DFT results

Task: estimate the DFT-PBEsol result for tetragonal BaTiO3 in P4mm (-0.75% biaxial strain in the (001) plane).
Answer: lattice constant a 3.930 Å, density 6.152 g/cm³, mean distance to the nearest neighbour 2.079 Å, shortest distance from O to its first shell of neighbours 1.842 Å and longest distance from O to its first shell of neighbours 1.971 Å
Measurements on unstrained BaTiO3 (P4mm) find a density of 5.9 g/cm³ (single crystal, given as specific gravity). Measurements on unstrained BaTiO3 (tetragonal perovskite, P4mm) find a = 3.99, c = 4.03 Å (298 K, diffraction).

Task: estimate the DFT-r2SCAN result for gamma-HMnO2 in P21/c (at 4 GPa).
Answer: lattice constant a 5.221 Å, lattice constant b 5.177 Å, lattice constant c 5.267 Å, density 4.489 g/cm³, mean distance to the nearest neighbour 1.363 Å and shortest distance from H to its first shell of neighbours 1.023 Å
Experimentally, HMnO2 (P21/c) has a = 5.3, b = 5.278, c = 5.307 Å (on the paper's own axes). Experimentally, HMnO2 (manganite (γ), P21/c) at ambient pressure has a density of 4.3 g/cm³.